{"formula": "ZrPtGe2", "sg": "P4/nmm, No. 129", "xc": "r²SCAN", "lattice parameter along the a axis [Å]": 3.883, "lattice constant c [Å]": 9.221, "theoretical density [g/cm³]": 10.31, "⟨dNN⟩ [Å]": 2.698, "shortest center-to-vertex distance in the Zr coordination polyhedron [Å]": 2.834, "distance from zirconium to the furthest atom in its first coordination sphere [Å]": 3.119}
{"formula": "Ca2CdTe3", "sg": "Immm, No. 71", "xc": "GGA-PBEsol", "harmonic mean of the directional hole effective masses [mₑ]": 0.313, "G_Hill [GPa]": 22.11, "isotropic Young's modulus in the Voigt–Reuss–Hill (VRH) scheme [GPa]": 56.89, "Poisson's ratio from the Hill-averaged bulk and shear moduli": 0.286, "polycrystalline longitudinal sound velocity [km s⁻¹]": 3.734}
{"formula": "HfZrVS6", "sg": "P3m1, No. 156", "xc": "LDA", "net magnetic moment μ [μB/atom]": 0.11}
{"formula": "AmAs", "sg": "R-3m", "xc": "r²SCAN", "remark": "not the ground state", "volume per atom [Å3/atom]": 26.6}
{"formula": "CuPt-ordered Ga2PAs", "sg": "R3m", "xc": "GFN1-xTB (tight binding)", "volume per atom [Å3/atom]": 23.2}
{"formula": "ZrTi3S8", "sg": "R-3m, No. 166", "xc": "HSE06+D3(BJ)", "calculated direct band gap [eV]": 0.777}
{"formula": "K2CeAg2S4", "sg": "C2/m", "case": "-4.5% uniaxial strain along [001]", "xc": "GGA-PBEsol", "volume per atom [Å3/atom]": 23.1}
{"formula": "VPt2SSe5", "sg": "P3m1, No. 156", "xc": "LDA", "net magnetic moment μ [μB/atom]": 0.15}
{"formula": "cubic Y2O3", "sg": "Ia-3", "xc": "r²SCAN", "harmonic mean of the directional hole effective masses [mₑ]": 2.670}
{"formula": "HP1-silicon disulfide", "case": "shear strain of +3.6% between the [010] and [100] directions", "xc": "PET-OMat-S+D3(BJ) (machine-learned potential)", "strain energy [meV atom⁻¹]": 0.957, "stress in shear [GPa]": 0.373}
{"formula": "MnPtO4", "sg": "C2/m, No. 12", "xc": "PBE0", "net magnetic moment μ [μB/atom]": 0.50}
{"formula": "Cd2SiGeP3Sb", "sg": "P1", "case": "on the lattice of Cd2SiGeP3As", "xc": "GGA-PBEsol", "calculated direct band gap [eV]": 0.689}
{"formula": "CsAuBr2", "sg": "P4/nmm, No. 129", "xc": "HSE06", "effective mass of electrons [mₑ]": 0.24}
{"formula": "Sc2PtCu2", "sg": "I4/mmm, No. 139", "xc": "MACE-MPA-0 (machine-learned potential)", "C44 [GPa]": 49.22, "Poisson's ratio from the Hill-averaged bulk and shear moduli": 0.341, "polycrystalline longitudinal sound velocity [km s⁻¹]": 4.466, "transverse sound velocity vt of the polycrystalline aggregate [km s⁻¹]": 2.193, "ΘD (elastic) [K]": 288.3}
{"formula": "Ge4Sn2Te3Se3", "sg": "C2/m, No. 12", "xc": "r²SCAN", "remark": "doubtful: the gap is so narrow that the bands may be inverted", "effective mass of electrons [mₑ]": 0.09}
{"formula": "SrRh2O6", "sg": "P-31m, No. 162", "xc": "r²SCAN", "remark": "doubtful", "lowest ω_opt(Γ) (< 0 if imaginary) [1/cm]": 79.18}
{"formula": "cadmium tin nitride", "sg": "I41/amd, No. 141", "xc": "r²SCAN", "volume per atom [Å3/atom]": 13.0}
{"formula": "Mg4Zn3O7", "sg": "R-3m, No. 166", "case": "pressurized to 2 GPa", "xc": "r²SCAN", "effective mass of electrons [mₑ]": 0.36}
{"formula": "Cu2SiTe3", "sg": "Imm2, No. 44", "xc": "r²SCAN", "bulk modulus [GPa]": 58}
{"formula": "La2InO2", "sg": "I4/mmm", "case": "-0.8% biaxial strain in the (001) plane", "xc": "HSEsol", "volume per atom [Å3/atom]": 23.7}
{"formula": "C12H4At4Se2S4", "sg": "P-1, No. 2", "xc": "r²SCAN+rVV10", "theoretical density [g/cm³]": 4.456, "⟨dNN⟩ [Å]": 1.512, "lattice parameter along the a axis [Å]": 7.459, "unit-cell edge length b [Å]": 8.521, "lattice constant c [Å]": 8.998, "average distance from the At site to its first coordination shell [Å]": 2.216}
{"formula": "Zr2CuAsP", "sg": "P3m1", "case": "at 7.5 GPa", "xc": "AM05", "remark": "doubtful: the cell may not be fully relaxed", "density of states N(E) averaged over approximately EF ± 0.2 eV [states/eV per atom]": 0.514}
{"formula": "Ga5AlN3As3", "sg": "P3m1, No. 156", "case": "(0001) plane strained biaxially by +2.4%", "xc": "r²SCAN", "density of states N(E) averaged over approximately EF ± 0.4 eV [states/eV per atom]": 0.087, "strain energy [meV atom⁻¹]": 12.21, "⟨σ∥⟩ (tension positive) [GPa]": 4.806}
{"formula": "tetraindium triselenide", "sg": "R-3m, No. 166", "xc": "PET-OMAD-S (machine-learned potential)", "G_Hill [GPa]": 17.16, "isotropic Young's modulus in the Voigt–Reuss–Hill (VRH) scheme [GPa]": 46.16, "C11 [GPa]": 70.70, "C12 [GPa]": 34.64, "C13 [GPa]": 42.40, "C33 [GPa]": 65.80, "expt.": "In4Se3 (Pnnm): Young's modulus = 47 GPa (ultrasonic pulse-echo)"}